## Rb2Zn3(SeO3)4 (P21/c, #14)
HSE06 results
E_f: -1.3 eV per atom

## monoclinic gallium telluride
vdW-DF2 results
E_f: -0.4 eV per atom
lab value: formation enthalpy = -78 kJ/mol (298 K, calorimetry)

## CrF2 (P21/c)
vdW-DF-cx results
spin moment per Cr atom: 3.05 Bohr magnetons
lab value: ordered moment = 3.6 μB (monoclinic distorted rutile, for Cr, neutron powder diffraction)

## orthorhombic CuFe2S3
PBE results
E_f: -0.4 eV per atom